First-principles data

At the r2SCAN-L level, D8m pentamolybdenum trisilicide shows a unit-cell parameter a of 9.662 Å and a cell length c of 4.905 Å. Measurements on Mo5Si3 (I4/mcm) find a = 9.62, c = 4.9 Å (diffraction).

At the HSEsol level, rock-salt niobium carbide shows a bulk modulus B_0 of 345 GPa. Measurements on it find a bulk modulus of 296 GPa.

According to r²SCAN, yttrium hexaboride (Pm-3m) has a C33 of 480 GPa, a C44 of 37.2 GPa and a C66 of 37.2 GPa.

At the PBE level, antimony sulfobromide (Pnma) shows a unit-cell parameter a of 8.576 Å, a lattice constant b of 3.990 Å and a cell length c of 10.885 Å. As measured, SbSBr (Pnma) has a = 8.26, b = 3.97, c = 9.79 Å (diffraction, on the paper's own axes).

According to revPBE, Pd3Pb (Pm-3m) has a unit-cell parameter a of 4.140 Å. Experiment gives Pd3Pb (Pm-3m) a = 4.035 Å (L1_2).

At the HSEsol level, Ba2Cu3O4Cl2 (I4/mmm) shows an atomic volume of 19 Å³ per atom. In experiments on it, the volume is 19.10 Å³/atom (diffraction).

At the SCAN level, K2AgVS4 (Fddd) shows a calculated VBM–CBM gap of 1.6 eV.

At the evGW0 level, orthorhombic silicon diselenide (Ibam) (after r2SCAN+rVV10 structural relaxation) shows a calculated VBM–CBM gap of 3.7 eV. In the lab, SiSe2 (phase not stated) shows a band gap of 2.4 eV.

According to r²SCAN, SbF3 (Ama2) has a calculated VBM–CBM gap of 5.0 eV. In the lab, it shows an optical gap of 4.3 eV (UV-vis-NIR absorption edge).

At the PBE+D3 level, cadmium chromium selenide spinel (remark: D3 may have made this false) shows an atomic volume of 22 Å³ per atom. Experimentally, it has a volume of 22.07 Å³/atom (diffraction).

At the BEEF-vdW level, wolframite indium niobate shows a bulk modulus B_0 of 155 GPa. Experimentally, it has a bulk modulus of 179 GPa (wolframite).

According to rVV10, orthorhombic terbium manganite has a unit-cell parameter a of 5.941 Å, a lattice constant b of 7.413 Å and a cell length c of 5.315 Å. In the lab, TbMnO3 (Pnma) shows a = 5.856, b = 7.401, c = 5.302 Å (diffraction, on the paper's own axes).

At the r2SCAN0 level, tetragonal lanthanum oxychloride shows a calculated VBM–CBM gap of 6.8 eV.

According to optB88-vdW, rock-salt cesium fluoride has a bulk modulus B_0 of 27 GPa. In experiments on CsF (Fm-3m), the bulk modulus is 23.5 GPa (rock-salt).

According to MS2, covellite copper(II) sulfide (P6_3/mmc) has a unit-cell parameter a of 3.777 Å and a cell length c of 16.303 Å. Experiment gives it a = 3.792, c = 16.34 Å (covellite, 298 K, X-ray diffraction).

According to RPBE, LaSbS2Br2 (P2_1/c) (remark: it relaxed far from the starting structure) has a unit-cell parameter a of 8.815 Å, a lattice constant b of 9.543 Å, a cell length c of 21.925 Å and a unit-cell angle β of 102.58 °.